Within DFT-LDA, VMoB<sub>2</sub> (space group Pmc2<sub>1</sub>, #26) is found to have an average DOS within approximately ±0.4 eV of the Fermi level of 0.482 states/eV per atom. A neutral Ti-on-Ge antisite in Ti6Ge2Si (space group P31m) (54-atom cell) was studied in HISS, where its average DOS within approximately ±0.4 eV of the Fermi level equals 0.424 states/eV per atom. Within DFT (PBEsol), the ordered CdS<sub>0.5</sub>Se<sub>0.5</sub>(110) surface (space group I4<sub>1</sub>/amd, #141) (thickness t = 3.9 Å) is found to have a surface energy per unit area of 0.44 J/m2. Within DFT (PBEsol), the (11-20) surface of TaMoN (space group R3m) (5.9 Å film) (remark: doubtful: the cell's symmetry or starting geometry may have kept it from a lower structure) is found to have an E<sub>vac</sub> − E<sub>F</sub> of 4.01 eV. Within DFT-LDA, Pt<sub>2</sub>Al (space group Pnma, #62) is found to have an average DOS within approximately ±0.4 eV of the Fermi level of 0.361 states/eV per atom. Within r2SCAN meta-GGA, the (11-20) surface of potassium hydrogen sulfide (KHS) (space group R3m, #160) (thickness t = 12.3 Å) is found to have a CBM depth below vacuum of 1.31 eV. Within N12, Lu6Al2N (space group Fm-3m) is found to have a formation energy from the elements of -0.52 eV atom⁻¹. Within PET-OMat-S (machine-learned potential), the Hg<sub>In</sub> defect in a sheet of InSbO<sub>3</sub> (1/6 substitution) is found to have a ΔE<sub>sub</sub> of 3.99 eV. Within DFT (PBEsol), Na2LiAu3C6 (space group R32) is found to have an ε(0) of 7.1. The (11-20) surface of Ti3WRu4 (space group R-3m) (10.8 Å film) was studied in r2SCAN+SOC (remark: doubtful: it includes the strain energy of another functional's geometry), where its surface energy per unit area equals 2.38 J/m2. the BPSe<sub>4</sub>(100) surface (space group I-4, #82) (thickness t = 5.6 Å) was studied in TM, where its IP equals 5.66 eV. CaGa<sub>2</sub>As<sub>2</sub>O<sub>7</sub> (space group R32, #155) was studied in HSE06 hybrid DFT, where its computed band gap equals 5.33 eV. Within DFT (PBEsol), the Zn<sub>2</sub>VO<sub>4</sub>(100) surface (space group C2/m, #12) (thickness t = 15.2 Å) is found to have a surface energy per unit area of 0.54 J/m2. A two-dimensional crystal of ordered Hf<sub>0.6</sub>Zr<sub>0.4</sub>Se<sub>2</sub> was studied in HSE06 hybrid DFT, where its computed widest gap in the density of states around E<sub>F</sub> equals 1.069 eV and its computed ε(lowest unoccupied) − ε(highest occupied) equals 1.069 eV. the Hf<sub>4</sub>GeC<sub>2</sub>Bi(11-20) surface (space group P-6m2, #187) (thickness t = 6.7 Å) was studied in HSE06 hybrid DFT (remark: doubtful: it includes the strain energy of another functional's geometry), where its surface energy per unit area equals 1.90 J/m2. Within r2SCAN+SOC, BaInP (space group P4/nmm, #129) is found to have an average DOS within approximately ±0.2 eV of the Fermi level of 0.213 states/eV per atom. Within r2SCAN meta-GGA, NiAu<sub>2</sub>Sn<sub>4</sub> (space group C2/m, #12) is found to have a unit-cell parameter a of 12.73 angstrom, a unit-cell parameter b of 4.131 angstrom, a c of 6.834 angstrom, a mass per unit volume of 10.08 g/cm3, an average nearest-neighbour interatomic distance of 2.659 angstrom and a lattice angle β of the conventional cell of 121.8 deg. WAl5 (space group P6322) was studied in OFR2, where its average DOS within approximately ±0.4 eV of the Fermi level equals 0.187 states/eV per atom. Within mBEEF, the Sc<sub>3</sub>NiCu<sub>2</sub>(010) surface (space group Cmmm, #65) (thickness t = 13.4 Å) is found to have an average DOS within approximately ±0.2 eV of the Fermi level of 0.797 states/eV per atom. Within DFT (PBEsol), TaCo<sub>2</sub>Cu (space group Fm-3m, #225) is found to have a unit-cell parameter a of 5.772 angstrom. the NaBeP(11-20) surface (space group P-6m2, #187) (thickness t = 20.1 Å) was studied in DFT (PBEsol), where its computed band gap equals 0.46 eV. Within AM05, K<sub>2</sub>TeBr<sub>4</sub> (space group I4/mmm, #139) (remark: doubtful) is found to have a direction-averaged hole mass m<sub>h</sub> (harmonic mean) of 6.101 mₑ. Within HSE06 hybrid DFT, Ti<sub>4</sub>Nb<sub>3</sub> (space group I4/mmm, #139) is found to have an average DOS within approximately ±0.2 eV of the Fermi level of 1.399 states/eV per atom. The Ag<sub>Sr</sub> defect in BaSrSnO<sub>4</sub> (space group Cmcm, #63) (1/6 substitution) was studied in DFT (PBEsol), where its total magnetization of the cell equals 1 μ_B and its maximum atom-resolved spin moment equals 0.228 μ_B. Within DFT (PBEsol), Pb5Se4Te (space group Immm) is found to have an incompressibility of 52 GPa. Within HSE06+D3, a two-dimensional crystal of bismuth selenoiodide (BiSeI) (space group P2<sub>1</sub>/m, #11) (3-layer) is found to have a computed minimum direct band gap of 2.324 eV and a direction-averaged hole mass m<sub>h</sub> (harmonic mean) of 1.492 mₑ. In experiments on BiSeI (Pnma), the smallest direct gap is 1.39 eV (film, room-temperature photoluminescence peak). Within HISS, the Rb<sub>2</sub>TiCl<sub>4</sub>Br<sub>2</sub>(100) surface (space group I4/mmm, #139) (thickness t = 7.1 Å) is found to have a computed minimum direct band gap of 3.865 eV. Within r2SCAN+SOC, the Hf<sub>Ca</sub> defect in Ca<sub>2</sub>Zn<sub>3</sub>InGa<sub>4</sub> (space group C222, #21) (1/6 substitution) (remark: doubtful: it includes the strain energy of another functional's geometry) is found to have a ΔE<sub>sub</sub> of 1.78 eV. the La<sub>3</sub>Pd<sub>2</sub>Sn<sub>4</sub>(010) surface (space group C2/m, #12) (thickness t = 4.7 Å) was studied in SOGGA (remark: doubtful: it includes the strain energy of another functional's geometry), where its surface energy per unit area equals 1.04 J/m2. Within r2SCAN meta-GGA, a (10-10) surface slab of Mg<sub>3</sub>Sc<sub>3</sub>Pd<sub>2</sub>Au (thickness ≈ 12 Å, indices referred to the ordered cell) is found to have an E<sub>vac</sub> − E<sub>F</sub> of 3.54 eV. Within MACE-MPA-0 (machine-learned potential), a neutral B interstitial in Cr4BiSe8 (space group R-3m) (26-atom cell, from the pure elements) is found to have an E<sub>form</sub> of 1.21 eV. the LaAg<sub>3</sub>Zn<sub>2</sub>(10-10) surface (space group P6<sub>3</sub>/mmc, #194) (thickness t = 11.8 Å) was studied in DFT (PBEsol), where its computed band gap equals 0.00 eV.